First-principles data

| compound | space group | system | functional | remark | result | measured |
|---|---|---|---|---|---|---|
| CdGe2O5 | P-1 | - | r²SCAN | - | formation energy from the elements -1.73 eV/atom | - |
| Mn-Co-Pd-Ni compound MnCoPd2Ni2 | P2/m | -0.75% [010] uniaxial strain | r²SCAN | - | density of states within about 0.2 eV of the Fermi energy 0.627 states/eV per atom; spin polarisation near the Fermi level -52.02 %; maximum atom-resolved spin moment 3.733 μ_B; elastic strain energy 0.325 meV atom⁻¹; uniaxial normal stress (compression negative) -1.228 GPa | - |
| CuGeIn2O5 | P3m1 | - | rev-vdW-DF2 | - | density of states within about 0.2 eV of the Fermi energy 0.432 states/eV per atom | - |
| La2NiO4 | I4/mmm | - | HSE | - | average volume per atom 13.4 A^3/atom | volume 13.61 Å³/atom (diffraction) |
| MgZn6S6Se | R3m | at 0.5 GPa | GGA-PBEsol | - | harmonic average of the effective mass of holes over crystal directions 0.417 m_e | - |
| In4AlP3As2 | Imm2 | - | GGA-PBEsol | - | CBM effective mass 0.05 m_e | - |
| PbHgTe2 (lead mercury telluride) | P4/mmm | - | HSE | doubtful: it includes the strain energy of another functional's geometry | formation energy from the elements -0.03 eV/atom | - |
| In7P6Sb | R3m | - | PET-OMat-S (machine-learned potential) | - | average volume per atom 27.7 A^3/atom | - |
| Ba2Au3Ge (barium gold germanide) | Imm2 | - | LDA | doubtful: it includes the strain energy of another functional's geometry | formation energy from the elements -0.68 eV/atom | - |
| BiSbSeTe2 | C2 | - | GGA-PBEsol | - | lowest Γ-point phonon frequency excluding acoustic modes (imaginary reported as negative) 32.26 cm-1 | - |
| Ga2Al2B3N7 | Imm2 | - | SevenNet-0 (machine-learned potential) | - | θD from elastic constants 922.4 K | - |
| MgCuZn2Se4 | I-42m | - | r²SCAN | - | average volume per atom 23.0 A^3/atom | - |
| Cd2Be2SeTe3 | P3m1 | - | r²SCAN | - | formation energy from the elements -0.43 eV/atom | - |
| H3CdSI3 | P1 | - | LDA | doubtful | harmonic average of the effective mass of holes over crystal directions 0.959 m_e | - |
| wurtzite-derived Mg2PN3 | - | +1.5% [001] uniaxial strain | LAK | - | onset of the high-absorption region (α ≥ 10/μm) 5.980 eV; reflectivity R(λ = 589 nm) 10.82 %; n(589 nm) 1.980; imaginary refractive index (589 nm) 0.000; n(193 nm) 2.638; imaginary refractive index (193 nm) 0.406 | - |
| In5P2As3 | I-4m2 | - | HSE | - | theoretical band-gap energy 0.76 eV | In5P2As3 (alloy, F-43m): band gap 0.79 eV (film, 77 K, photoluminescence) |
| Cr-Ni-Au compound Cr2NiAu | P4/mmm | - | GGA-PBEsol | - | calculated density 11.67 g cm⁻³; average nearest-neighbor distance ⟨dNN⟩ 2.558 Å; a-axis length 3.618 Å; c lattice constant 3.910 Å; average nearest-neighbor distance at the 12-coordinate Au site 2.628 Å | - |
| C4H16Cl4FeN2 | P2_1/c | - | rVV10 | without LO-TO splitting | top zone-centre optical mode 3252 cm-1 | - |
| InAl4P4As | Imm2 | - | SOGGA11 | - | VRH shear modulus G 34.13 GPa; modulus of elasticity (Hill average) 89.81 GPa; ν_VRH 0.316; hardness (Vickers, empirical estimate) 5.154 GPa; vL (polycrystal) 6.296 km/s | - |
| Co-Pt-Cd compound Co4Pt5Cd | P4/mmm | - | LDA | - | formation energy from the elements -0.08 eV/atom | - |
| Ca6SO2Br6 | P-31m | - | rVV10 | - | average volume per atom 25.0 A^3/atom | - |
| SrCu6F8 (strontium copper fluoride) | R-3 | +2.25% isotropic strain within the (0001) plane | MACE-MPA-0 (machine-learned potential) | - | average volume per atom 13.3 A^3/atom | - |
| Ti-Ta-Sn compound Ti2TaSn | P4_2/mmc | +2% isotropic strain within the (001) plane | r²SCAN | - | density of states within about 0.2 eV of the Fermi energy 1.565 states/eV per atom; elastic strain energy 11.72 meV atom⁻¹; mean biaxial stress (tension positive) 4.903 GPa | - |
| Cr2FeGaN (chromium iron gallium nitride) | P4/mmm | +1.2% isotropic strain within the (001) plane | GGA-PBEsol | - | a-axis length 3.808 Å; c lattice constant 3.718 Å; calculated density 7.502 g cm⁻³; average nearest-neighbor distance ⟨dNN⟩ 2.037 Å; shortest bond length from N to its first coordination sphere 1.859 Å; longest N–X distance (X = first-shell neighbor) 1.904 Å | - |
| GeAs4STe6 | P-3m1 | +1.5% biaxial strain in the (0001) plane | r2SCAN0 | - | theoretical direct band gap 1.148 eV | - |
| Ga4NP2As | Pmm2 | - | HSE | - | theoretical band-gap energy 0.95 eV | - |
| HfV2N (hafnium vanadium nitride) | P4/nmm | - | AM05 | doubtful: it includes the strain energy of another functional's geometry | formation energy from the elements -0.92 eV/atom | - |
| AgBC4N4 (silver tetracyanoborate) | P-43m | +0.8% isotropic strain within the (001) plane | r²SCAN | - | onset of the high-absorption region (α ≥ 10/μm) 4.574 eV; reflectivity R(λ = 589 nm) 6.568 %; n(589 nm) 1.689; imaginary refractive index (589 nm) 0.000; n(193 nm) 1.598; imaginary refractive index (193 nm) 0.006 | - |
| WGaBr6 (tungsten gallium bromide) | F-43m | in the unit cell of WGaCl6 | r2SCAN+SOC | - | density of states within about 0.2 eV of the Fermi energy 0.666 states/eV per atom | - |
| Y4SnSbS2 | P2/m | - | optPBE-vdW | - | density of states within about 0.2 eV of the Fermi energy 0.333 states/eV per atom | - |
| Chevrel-phase NpMo6Se8 | R-3 | +1% isotropic strain within the (0001) plane | GGA-PBEsol | - | relative change in the (0001) interplanar spacing -0.540 % | - |
| Ta2WSiC4 | P3m1 | - | PET-OMAD-S (machine-learned potential) | without LO-TO splitting | top zone-centre optical mode 734 cm-1 | - |